| Crystal | Space group | Case | Functional | Remark | Result | experiment |
|---|---|---|---|---|---|---|
| (0 1 0)-oriented N2TiZr surface | Pmmn | 8.8 Å thick film | SevenNet-0 (machine-learned potential) | - | surface energy γ 1.18 J m⁻² | - |
| stishovite (SiO2) | P42/mnm | neutral Si vacancy, 24-atom cell | LDA | doubtful: the moment doesn't fit the electron count, so bands are partly filled on this k-mesh | total magnetization of the cell 2.956 μB; largest on-site spin moment 0.423 μB | - |
| alpha-GeSe | Pnma | sheet, 2 layers | rev-vdW-DF2 | - | calculated min. direct gap 1.013 eV | GeSe (Pnma): smallest direct gap 1.52 eV (nanostructure, 4 layers, diffuse reflectance) |
| S6SnTaV | P312 | atomically thin sheet, 1-layer-thick film | PBE+D3(BJ) | - | mean NN distance 2.439 Å; distance between the outermost atomic planes 2.874 Å; a 6.086 Å | - |
| Ir3Rh | I4/mmm | neutral missing rhodium atom (V_Rh), cell size N_atoms = 32 | GGA-PBEsol | - | avg. 1NN radial relaxation around the defect (+ outward, − inward) -0.019 Å; max. displacement of host atoms 0.025 Å | - |
| ClFLi2 | P4/mmm | - | r2SCAN+D3(BJ) | - | enthalpy of formation -2.48 eV per atom | - |
| ZrTi2N3 | P-3m1 | (10-10) surface, 10.7 Å film | GGA-PBE | - | work function Φ 3.98 eV | - |
| Cl8CoLi6 | I4/mmm | substitutional zinc on the lithium site (Zn_Li), 1 of 12 replaced | PET-OMat-S (machine-learned potential) | - | ΔE_sub 2.29 eV | - |
| In2SeS | Pmn21 | - | HSE06@PBE | doubtful | calculated maximum bandgap in the neighbourhood of the Fermi energy 1.417 eV; calculated E_LUMO − E_HOMO 1.417 eV | - |
| LiHg3 | P63/mmc | - | r²SCAN | - | near-Fermi-level density of states (DOS, window half-width ≈ 0.2 eV) 0.282 states/eV per atom | - |
| As2O3 | P21/c | sheet, 1 layer | r2SCAN+rVV10 | - | valence band maximum below the vacuum level 6.50 eV | - |
| spinel Al2CdS4 | - | - | LDA | - | enthalpy of formation -1.11 eV per atom | - |
| (11-20)-oriented CdSnTe2 surface | R-3m | 4.4 Å thick film | GGA-PBEsol | - | E_vac − E_CBM 4.15 eV | - |
| Mg3O2S2Zn | Cmmm | - | BLYP+D3 | - | shear sound speed (polycrystalline) 4.092 km/s; Debye temperature from elastic constants 554.3 K | - |
| Mo3S4Se4W | Cm | neutral missing selenium atom (V_Se) (site 2 of 4), cell size N_atoms = 24 | PBE+D3(BJ) | - | calculated maximum bandgap in the neighbourhood of the Fermi energy 0.369 eV; calculated E_LUMO − E_HOMO 0.369 eV | - |
| (1 0 0)-oriented CuLaOTe surface | P4/nmm | 6.3 Å thick film | GGA-PBE | - | E_vac − E_CBM 2.21 eV | - |